At the r2SCAN+rVV10 level, AuAgCs2Cl6 (P2_1) shows an E_f of -1.30 eV atom⁻¹.

According to mTASK, chalcopyrite GaCuS2 has a computed Eg^dir − Eg (mTASK) of 0.00 eV.

At the DFT (r2SCAN) level, CoNaN (P4_2/mmc) shows a volume per atom of 15.0 Å^3/atom.

According to PET-OMat, by classical dynamics at 300 K, Ru3Pa2Si (R-3m) (temperature: 1600) has a linear expansion coefficient α at room temperature from uMLIP molecular dynamics of 9.3 ppm/°C.

At the DFT (r2SCAN) level, Li2CrN2 (Pna21) shows a magnetic moment per atom of 0.40 Bohr magnetons per atom.

According to r2SCAN+rVV10, TaOF3 (Cmcm) has a volumetric mass density of 6.60 g/cm³, an E_hull (compound itself excluded from the hull) of -46 meV/atom and a cohesive energy of 6.21 eV atom⁻¹.

At the DFT (r2SCAN) level, ScCuSi2 (P4/nmm) shows an E_f of -0.40 eV atom⁻¹.

According to r2SCAN+rVV10, CuLi2O2 (Immm) has an E_f of -1.57 eV atom⁻¹. Experimentally, it has a formation enthalpy of -780.6 kJ/mol (powder, 298 K, HCl solution calorimetry at room temperature).

According to r2SCAN+U, TiAlCdGdO6 (Pc) has a computed band gap of 3.59 eV.

According to DFT (r2SCAN), Li2Mn3CuP3 (Pmmn) has an E_f of -0.63 eV atom⁻¹.

At the DFT (r2SCAN) level, CoMn2Lu3Si3 (P4/nmm) shows a largest atom-resolved magnetic moment of 3.39 μB, a net magnetization of 0.00 T, an abs((N_↑ − N_↓)/(N_↑ + N_↓)) at EF of 0.0 % and an energy gain of the FM state over the most stable alternative spin configuration of -109.6 meV per magnetic atom.

At the r2SCAN+U+rVV10 level, CrNiOF5 (Pc) shows a volume per atom of 11.5 Å^3/atom.

According to DFT (r2SCAN), SrAl2C2 (Pnma) has a volumetric mass density of 4.05 g/cm³, an E_hull (compound itself excluded from the hull) of 87 meV/atom and a cohesive energy of 4.98 eV atom⁻¹.

At the DFT (r2SCAN) level, Ga3PSe3 (Cmc21) shows an E_f of -0.63 eV atom⁻¹.

According to DFT (r2SCAN), MnRbF4 (P2_1/c) has a volumetric mass density of 3.90 g/cm³, an E_hull (compound itself excluded from the hull) of -7 meV/atom and a cohesive energy of 4.25 eV atom⁻¹.

According to DFT-PBE, ZnKSb (P6_3/mmc) has a volume per atom of 32.4 Å^3/atom. In the lab, it shows a volume of 31.24 Å³/atom (diffraction).